DFT results

| Formula | Space group | Case | Functional | Computed energy band gap [eV] | experimental value |
|---|---|---|---|---|---|
| Ta5Mo | C2/m | - | WC | 0.00 | - |
| ZnN6 | C2 | - | DSH | 6.91 | - |
| Sr2AuN | R-3m | - | HSE | 1.25 | - |
| PdCuIn2 | P4/mmm | - | HISS | 0.00 | - |
| FrFeF6 | R-3 | - | r²SCAN | 2.47 | - |
| KC4N3 | P-1 | - | HSE | 5.09 | - |
| HfTa2NbC4 | Pmmm | on the lattice of VTa2NbC4 | HISS | 0.00 | - |
| ordered In0.25Ga0.25Al0.5N | C2/m | at 5 gigapascals | HSE | 3.52 | - |
| NiSn | P6/mmm | - | HSE03 | 0.00 | - |
| ordered Ga0.5Al0.5As0.5Sb0.5 | Pmc21 | - | HSE | 0.87 | - |
| Ca2AlNbO6 | I4/m | at the lattice parameters of Sr2AlNbO6 | r²SCAN | 3.63 | - |
| HgSiF6 | R-3 | - | r²SCANh+SOC | 4.77 | - |
| CdAl4Sb4Se | R3m | - | HSE | 1.52 | - |
| CsHS | P21/m | - | r²SCAN+D4 | 3.70 | - |
| ordered Sc0.5In0.5N | P4/nmm | (001) biaxial strain, ε_∥ = +1.5%, ε_⊥ = 0 | TPSSh | 1.28 | - |
| TlLaSTe | R3m | at the lattice parameters of KLaSTe | HSE | 2.12 | - |
| Ca2V2O7 | P-1 | - | r²SCAN | 3.23 | band gap 2.67 eV (powder, UV-visible absorption edge) |
| GaAsO3 | R3m | - | rSCAN | 3.15 | - |
| CdZn3O4 | P-4m2 | +1% uniaxial strain along [001] | r²SCANh | 1.48 | CdZn3O4 (alloy, P63mc): band gap 2.46 eV (film, near-band-edge luminescence) |
| Li3NbS3Te | R3m | - | r²SCAN | 2.51 | - |
| InGaAl3Sb5 | R3m | - | DD-RSH-CAM | 0.80 | - |
| YMn2Hg | R3m | - | PBEsol+SOC | 0.00 | - |
| MnFeNiGa | F-43m | - | WC | 0.00 | - |
| Ga2Si2O7 | Fd-3m | - | r²SCAN0+SOC | 4.83 | - |
| ZrSnPtS6 | P3m1 | +2.25% shear deformation between [11-20] and [1-100] | DD-RSH-CAM | 1.28 | - |
| SrAl2S2Se2 | Cccm | on the lattice of SrGa2S2Se2 | GGA-PBEsol | 3.24 | - |
| YZnSn2 | P4/nmm | -1% biaxial strain in the (001) plane | HSE | 0.00 | - |
| CdAlSiN3 | P21 | - | HSE | 3.28 | - |
| TiNbZn2 | P4/mmm | -2% uniaxial strain parallel to [100] | HSE12 | 0.00 | - |
| TaNbN2 | P31m | - | HSE | 0.00 | - |
| WNbS2Se2 | Amm2 | - | HSE06+D3(BJ) | 0.00 | - |
| rhombohedral KNbO3 | R3m | +2.4% biaxial strain in the (11-20) plane, other dimensions held | HSE | 3.89 | - |